Calculated properties

Hf3Te2SH3Br3 in Cm by rVV10 => calculated bandgap energy 1.61 eV
lithium gallium diselenide in I-42d by WC => calculated bandgap energy 2.05 eV [experiment: band gap = 3.4 eV (powder, optical band gap)]
PtNiF6 in R-3, +0.75% equibiaxial strain in (10-10) by B1WC => calculated bandgap energy 3.67 eV
Cd4S3Te in Cm, -1.5% uniaxial strain along [100], other dimensions held by HSE06 hybrid DFT => calculated bandgap energy 1.36 eV
Al2BaS2Se2 in Cccm by HSE06 hybrid DFT => calculated bandgap energy 4.33 eV
Sc2GeTe4 in R-3m by MN12-SX => calculated bandgap energy 0.00 eV
molybdenum dinitride in P6_3/mmc, -2.4% uniaxial deformation along [11-20] by r2SCAN+rVV10 => calculated bandgap energy 1.00 eV
phosphorus(III) fluoride in Ama2 by HSE06+D3 => calculated bandgap energy 7.28 eV
Ga5PSb4 in R3m by HSE06 hybrid DFT => calculated bandgap energy 0.00 eV
Sr2RhAuN in P4/mmm by HSE06 hybrid DFT => calculated bandgap energy 0.00 eV
Al3BN3P in P3m1, using the Ga3BN3P cell parameters by PBEsol+D3 => calculated bandgap energy 1.17 eV
RhRuCaP2 in I-4m2, using the SrRuRhP2 cell parameters by HSE03 => calculated bandgap energy 0.00 eV
Be2FrBO3F2 in R32, -2% equibiaxial strain in (0001) by DD-r2SCANH => calculated bandgap energy 9.79 eV
KBaLaWO6 in F-43m by PBEsol0 => calculated bandgap energy 4.58 eV
Ca3SeC3 in Cmmm, +0.5% uniaxial deformation along [010] by HSE06 hybrid DFT => calculated bandgap energy 1.02 eV
ordered Mg0.5Zn0.5Te in P-31m by DFT-LDA => calculated bandgap energy 0.00 eV
ScK2RbCl6 in R-3 by DD-PBE0 => calculated bandgap energy 8.20 eV
NbGe2 in I4/mmm by r2SCAN meta-GGA => calculated bandgap energy 0.00 eV [experiment: NbGe2 (phase not stated): band gap = 0 eV (metallic, no gap)]
Cs4Ca2MgZnAs4 in I-42m by r2SCAN meta-GGA => calculated bandgap energy 1.39 eV
CaCdTe2 in P4/mmm by DFT (PBEsol) => calculated bandgap energy 0.00 eV
NbPd in P4/mmm by r2SCAN meta-GGA => calculated bandgap energy 0.00 eV
LiNaS in P4/nmm by GW (G0W0 from LDA) => calculated bandgap energy 4.87 eV
As2OSe2 in C2/m by HSE06+D3(BJ) => calculated bandgap energy 1.20 eV
PbSr3Se4 in P4/mmm, +1% equibiaxial strain in (001) by HSE06 hybrid DFT => calculated bandgap energy 1.82 eV